Benchmark for C4H14N3O12S2Tb (P-1)

Volume
- calculated, r2SCAN+rVV10: 10.39 Å³/atom
- measured: 10.92 Å³/atom (100 K, diffraction)